DFT results

[DFT (PBEsol)] Cu4RuNb (space group F-43m): electrical resistivity at 300 K = 23 μΩ·cm
[r2SCAN+rVV10+SOC] Zn6CuCa2 (space group P-3m1): E_f = -0.2 eV atom⁻¹
[vdW-DF-cx] rhombohedral CuScO2: V/N = 13 Å³ per atom; vs experimental value: volume = 12.75 Å³/atom (diffraction)
[PET-OMat-S (machine-learned potential)] Sc4ZrTiIn6 (space group I4/mmm): E_f = -0.4 eV atom⁻¹
[SevenNet-l3i5 (machine-learned potential)] ZnMgRbBO3Br2 (space group R3): G_VRH = 10.55 GPa, E_Hill = 27.40 GPa, c11 = 71.46 GPa, c12 = 28.98 GPa, c13 = 12.54 GPa, c33 = 16.13 GPa
[PET-MAD-S 1.6 (machine-learned potential)] ZnCuYMg (space group F-43m): E_f = -0.3 eV atom⁻¹
[hybrid DFT (HSE06)] CaCo2Si2 (space group I4/mmm), on the lattice of CaAg2Si2: density of states N(E) averaged over approximately EF ± 0.2 eV = 0.328 states/eV per atom, electron spin polarization in an energy window around EF = 4.58 %, maximum site-projected spin moment = 1.757 μB
[hybrid DFT (HSE06)] AgCu3LuMg (space group R3m): density of states N(E) averaged over approximately EF ± 0.2 eV = 0.414 states/eV per atom
[hybrid DFT (HSE06)] C40 VSi2, +2.4% axial strain in the [11-20] direction: computed band gap Eg = 0.0 eV; vs experimental value: unstrained VSi2 (P6222): band gap = 0 eV (a metal, no gap)
[DFT (r2SCAN)] Cd2BeTe3 (space group P3m1): a = 4.413 Å, c lattice constant = 22.02 Å, crystallographic density Dx = 5.515 g/cm^3, mean distance to the closest neighbouring atom = 2.644 Å, shortest Cd–X distance (X in the first shell) = 2.787 Å, maximum distance from Cd to its first-shell neighbors = 2.815 Å
[DFT (PBEsol)] ZnBeSeTe (space group P3m1), pressure: 1.5 GPa: direction-averaged lattice contribution to the thermal conductivity at 300 K = 22.58 W/mK, phonon thermal conductivity perpendicular to the c-axis at 300 K = 24.30 W/mK, c-axis lattice thermal conductivity at 300 K = 19.14 W/mK, lattice thermal conductivity (κxx + κyy + κzz)/3 at 300 K with one isotope per element = 24.88 W/mK
[DFT (r2SCAN)] InSbO4 (space group F-43m) (remark: without LO-TO splitting): highest optical phonon frequency at Γ = 958 cm^-1
[DFT (r2SCAN)] MnTe (space group Cmc21), (100) plane strained biaxially by +2.4%: maximum zone-centre phonon frequency ω_max of the modelled cell = 183.3 cm^-1, maximum site-projected spin moment = 4.506 μB, strain energy = 6.694 meV per atom, average of the two in-plane principal stresses (tension taken as positive) = 1.439 GPa; vs experimental value: unstrained MnTe (NiAs type, P63/mmc): ordered moment = 5 μB (for Mn)
[hybrid DFT (HSE06)] MgCaAsH (space group P4/nmm): V/N = 18 Å³ per atom
[OFR2] CuZr2As4 (space group P-4m2), (001) biaxial strain, ε∥ = +1.5%, ε⊥ = 0: density of states N(E) averaged over approximately EF ± 0.2 eV = 0.238 states/eV per atom
[rev-vdW-DF2] AuCuRhSc (space group Pmmm) (remark: doubtful: it includes the strain energy of another functional's geometry): E_f = -0.7 eV atom⁻¹